Simulation summary

AgBr in F-43m | HSE06@PBE | calculated bandgap energy: 2.41 eV; vs observed: AgBr (Fm-3m): band gap 2.5 eV (powder, UV-vis diffuse reflectance)
PbFCl in P6$_3$/mmc, +1% uniaxial strain parallel to [0001] | PBEsol | calculated bandgap energy: 3.28 eV; vs observed: unstrained PbFCl (P4/nmm): optical gap 4.59 eV (single crystal, transmission edge)
theta-Al$_2$O$_3$ in C2/m, -1% (001) biaxial strain | HSE06@PBE | calculated bandgap energy: 6.60 eV; vs observed: unstrained Al2O3 (θ, C2/m): band gap 7.4 eV
EuCd in R-3m | PBEsol | calculated bandgap energy: 0.00 eV
CrNbO4 in I-4m2 | r²SCAN (remark: doubtful) | calculated bandgap energy: 0.46 eV; vs observed: CrNbO4 (alloy, P42/mnm): band gap 2.39 eV (UV-vis diffuse reflectance)
SnSiO4 in Cmmm | HSE06 | calculated bandgap energy: 3.74 eV
Ba3In2O6 in I4/mmm, +2.4% uniaxial strain along [001] | PBEsol | calculated bandgap energy: 0.94 eV; vs observed: unstrained Ba3In2O6 (tetragonal, I4/mmm): band gap 2.8 eV (powder)
La2YAlO6 in P-6m2 | HSE06@PBE | calculated bandgap energy: 4.99 eV
ordered W$_{0.75}$Mo$_{0.25}$S$_2$ in Pmm2, +1.6% (010) biaxial strain | r²SCAN | calculated bandgap energy: 0.83 eV; vs observed: W0.75Mo0.25S2 (alloy, P63/mmc): band gap 2.27 eV (1 layer, 300 K, scanning tunnelling spectroscopy)
ScNbSb$_2$Cl$_2$ in P-6m2 | PBE | calculated bandgap energy: 0.00 eV
ZrTiGe$_2$Si$_2$ in P2, -1% (001) biaxial strain | r²SCAN | calculated bandgap energy: 0.00 eV
KLi$_4$NbO$_5$ in P-1, +3% (001) biaxial strain | HSE06@PBE | calculated bandgap energy: 5.96 eV